Computed values

Al6NP3Sb2 in P3m1, trigonal, P = 4.5 GPa | DFT (PBE) | volume: 20.6 Å³ per atom
GaAl3N4 in P3m1, +1.5% biaxial strain in the (0001) plane | PW91 | volume: 11.2 Å³ per atom
cesium aluminate in Fd-3m, cubic | WC | volume: 16.8 Å³ per atom [measured: volume = 16.60 Å³/atom (diffraction)]
HfZrTi2O8 in Pm, monoclinic, uniaxial [010] strain of +1.5% | MACE-MPA-0 (machine-learned potential) | volume: 11.3 Å³ per atom
Ge3C in P-4m2, tetragonal | PET-OMat-S (machine-learned potential) | volume: 17.4 Å³ per atom
ZrCo6Ge3Si3 in P-6m2, hexagonal | SevenNet-l3i5 (machine-learned potential) | volume: 12.6 Å³ per atom
L12 ZrIr3 in Pm-3m, cubic, biaxial ε_∥ = +1%, (001) plane | DFT (PBE) | volume: 15.9 Å³ per atom [measured: unstrained ZrIr3 (Pm-3m): volume = 15.29 Å³/atom (diffraction)]
FeCoPtNi in Pmmm, +1% biaxial strain in the (001) plane | DFT (PBEsol) | volume: 12.1 Å³ per atom
ordered CoSi0.25Ge0.75 in R3, rhombohedral | DFT (PBE) | volume: 12.0 Å³ per atom
HfZr2NbO8 in P-4m2, tetragonal, biaxial ε_∥ = +1.5%, (110) plane | DFT (PBEsol) | volume: 11.1 Å³ per atom
copper tungstate in P-1, triclinic, uniaxial [010] strain of +1% | MACE-MPA-0 (machine-learned potential) | volume: 11.9 Å³ per atom [measured: unstrained CuWO4 (P-1): volume = 11.02 Å³/atom (diffraction)]
Li2CuGaAs2 in R3m, at 10 GPa | DFT (PBEsol) | volume: 14.7 Å³ per atom
W2GeSiTe8 in Pmmm | PET-OMAD-S (machine-learned potential) | volume: 27.8 Å³ per atom
ordered Sb2S0.5Te2.5 in Pm, monoclinic, uniaxial [001] strain of -3% | PBE+D3(BJ) | volume: 29.9 Å³ per atom
HfSnO4 in P2/c, monoclinic | DFT (PBE) | volume: 14.2 Å³ per atom
NiCuAl4 in P4/mmm, tetragonal | DFT (PBE) | volume: 15.8 Å³ per atom
strontium lanthanum gallate in I4mm, tetragonal | DFT (PBE) | volume: 13.8 Å³ per atom
niobium phosphide in P6_3/mmc, hexagonal, starting from the wurtzite structure | PET-OMAD-S (machine-learned potential) | volume: 18.9 Å³ per atom
MnFeNi2 in Pmmm | PET-OMat-S (machine-learned potential) | volume: 11.7 Å³ per atom
InAuO in P4/mmm | AM05 | volume: 17.2 Å³ per atom
ordered Sn0.125Ge0.875 in Cm, monoclinic, P = 0.5 GPa | GFN1-xTB (tight binding) | volume: 25.0 Å³ per atom
palladium silicide in P-62m, hexagonal | r2SCAN meta-GGA | volume: 14.1 Å³ per atom [measured: volume = 13.94 Å³/atom (diffraction)]
1T-titanium diselenide in P-3m1, trigonal, biaxial ε_∥ = -2.4%, (0001) plane | DFT-LDA | volume: 19.5 Å³ per atom [measured: unstrained TiSe2 (P-3m1): volume = 21.80 Å³/atom (diffraction)]
PbFCl-type bismuth oxybromide | r²SCAN+rVV10 | volume: 20.9 Å³ per atom [measured: volume = 20.64 Å³/atom (diffraction)]
Ti2VCN2 in C2/m, monoclinic | CHGNet 0.3.0 (machine-learned potential) | volume: 9.5 Å³ per atom
Fe2CoNiB4 in Pm, monoclinic | MACE-MPA-0 (machine-learned potential) | volume: 7.8 Å³ per atom
SnSi2Ge3 in P3m1, trigonal, biaxial ε_∥ = +2%, (0001) plane | DFT (PBE) | volume: 25.5 Å³ per atom
Na3As-type sodium antimonide | PET-OMat-S (machine-learned potential) | volume: 29.9 Å³ per atom [measured: volume = 29.48 Å³/atom (diffraction)]
Sr2HfPbO6 in Fm-3m, cubic | DFT (PBE) | volume: 14.9 Å³ per atom
Ag5FBr4 in I4/mmm, tetragonal, P = 6 GPa | r2SCAN meta-GGA | volume: 21.4 Å³ per atom
germanium nitride in I-43d, cubic, uniaxial [110] strain of -1.2% | DFT (PBEsol) | volume: 11.2 Å³ per atom
ordered Sc0.5Al0.5N in C2/m, monoclinic, biaxial ε_∥ = +1.6%, (010) plane | DFT-LDA | volume: 9.9 Å³ per atom